GGA-PBEsol predicts that the (11-20) facet of SnGe in P3m1 (slab thickness 4.3 Å, H-passivated) has a computed band gap of 1.45 eV.

GGA-PBEsol gives the (010) surface of WMo2C3 in Cm (8.7 Å film) a work function of 4.46 eV.

DFT-LDA predicts that the (001) surface of TiGeSi in C2/c (6.5 Å film) has a work function of 4.08 eV.

PBE+D3 predicts that Ca at the Sr position (Ca_Sr) in cubic SrF2 in Fm-3m (sublattice concentration 1/8) has a computed widest gap near the Fermi level of 7.034 eV and a computed gap between filled and empty levels of 7.034 eV.

GGA-PBEsol gives the (110) facet of HfTiGe2Si2 in F222 (t_film = 10.7 Å) a density of states within about 0.2 eV of the Fermi level of 0.478 states/eV per atom.

r²SCAN gives Y2ScAl2InN6 in C2/m a volume of 11.8 Å³/atom.

revPBE+D3(BJ) gives a freestanding sheet of Ga2TeSe in P3m1 (3-layer slab) (remark: doubtful) an ionization energy of 4.95 eV.

In experiments on NiSi (Pnma), the volume is 12.09 Å³/atom (diffraction). DFT-LDA predicts that NiSi in Pmmn has a volume of 11.0 Å³/atom.